Computed values

formula; symmetry; system; functional; remark; result; experiment
Ga2SeS; P-6m2; -1.6% uniaxial strain along [11-20]; PBE+D3(BJ); -; "lattice constant c 15.71 Å; density 4.536 g/cm^3; mean nearest-neighbour distance 2.409 Å; min. Ga–1NN distance 2.370 Å; longest Ga–neighbour distance in the first coordination sphere 2.459 Å; mean lateral strain ε_lat 0.381 %"; -
CoNi3Al4; R-3m; +1.5% biaxial strain in the (0001) plane; DFT-PBEsol; -; "electronic density of states near the Fermi level (within about 0.2 eV) 0.507 states/eV per atom; strain energy 6.064 meV per atom; ⟨σ∥⟩ (tension positive) 5.584 GPa"; -
AuInS2; -; freestanding sheet; DFT-PBE; without LO-TO splitting; highest Γ-point phonon frequency 273 cm-1; -
Sr2MnCoO6; P4/mmm; -2.4% biaxial strain in the (100) plane; AM05; -; "electronic density of states near the Fermi level (within about 0.2 eV) 0.609 states/eV per atom; spin polarisation in the vicinity of the Fermi level 9.36 %; highest spin magnetic moment among all atomic sites 2.207 Bohr magnetons"; -
HfTiO4; #115; -; DFT-HSE06; -; computed lowest direct band-gap energy E_dir 3.938 eV; -
SnSi2CGe2; #44; biaxially strained by -1% in the (001) plane; DFT-PBEsol; -; "strain energy 1.825 meV per atom; ⟨σ∥⟩ (tension positive) -1.505 GPa"; -
tetragonal SrTiO3; I4/mcm; -; DFT (LDA); -; energy difference ΔE with respect to the P63/mmc phase -62.93 meV per atom; -
Fe3MnPtNi; #156; -; DFT (LDA); -; total magnetic moment per atom 1.56 μ_B/atom; -
CoNb3S6; #182; -; SevenNet-0 (machine-learned potential); -; atomic volume 17.0 Å^3/atom; -
Fe3Ni2; #69; -; LDA (VWN); -; total magnetic moment per atom 1.57 μ_B/atom; Fe0.6Ni0.4 (alloy, Fm-3m): saturation moment per atom 1.8 μB (experimental value quoted from Swartzendruber et al.)
CoAgSn2; #31; -; DFT-PBEsol; -; formation enthalpy 0.06 eV/atom; -
Sn3GeS2Se6; #164; -; PBE+D3(BJ); doubtful: the gap is so narrow that the bands may be crossed or inverted; computed band gap 0.09 eV; -